BiInSe3 in R3m by r2SCAN+rVV10 -> formation energy from the elements -0.55 eV/atom
TiTa₄B₆ in Cmmm, orthorhombic by r²SCAN -> modulus of elasticity in shear 235 GPa, E 556 GPa
DyGa3 in R-3m by r²SCAN (remark: 4f levels left out) -> theoretical bandgap 0.00 eV
gamma-molybdenum(IV) telluride, (001) surface by r2SCAN+D4 -> surface energy σ 0.15 J m⁻²
La₂Rh₃Cu in R3̄m, rhombohedral, (022̄1) surface by r²SCAN -> E_vac − EF 2.88 eV
Hf4NbC5 in R-3m by GGA-PBEsol -> theoretical bandgap 0.00 eV
RbAlSi₃O₈ in P1̄, triclinic by r2SCAN+rVV10 -> net magnetization 0.00 μB/atom
rhombohedral dibismuth tritelluride in R3̄m, rhombohedral by r2SCAN+rVV10 -> crystal density 7.59 g/cm^3, decomposition energy ΔEd (compound minus competing phases) -64 meV per atom, cohesive energy 2.79 eV/atom; vs expt.: density 7.8587 g/cm³ (293 K, maximum-melting composition, slightly Bi-rich), cohesive energy 2.34 eV per atom (heats of formation)
Bi₄SnS₇ in P3̄m1, trigonal by HSE06+D3 -> theoretical bandgap 0.95 eV
erbium oxyselenide in P3̄m1, trigonal by the free ion's multiplets -> effective magnetic moment of the free f ion at 300 K 9.6 Bohr magnetons
La₂NiRh in Amm2, orthorhombic by r²SCAN -> crystal density 7.83 g/cm^3, decomposition energy ΔEd (compound minus competing phases) 9 meV per atom, total DOS at the Fermi energy 0.58 per eV per atom
Nb₄N₅ in I4/m, tetragonal, compare: elements by DFT-LDA -> DFT-LDA atomic volume 10.85 Å³ per atom, LDA-calculated formation enthalpy ΔHf at 0 K -1.429 eV/atom; vs expt.: volume 11.28 Å³/atom (diffraction)